Calculated properties

GGA-PBE predicts that fcc Ru has a mean atomic volume of 13.8 Å3/atom. In the lab, Ru (P63/mmc) shows a volume of 13.55 Å³/atom (diffraction). rev-vdW-DF2 predicts that ZrPtSe4 (P-3m1) has a mean atomic volume of 22.9 Å3/atom.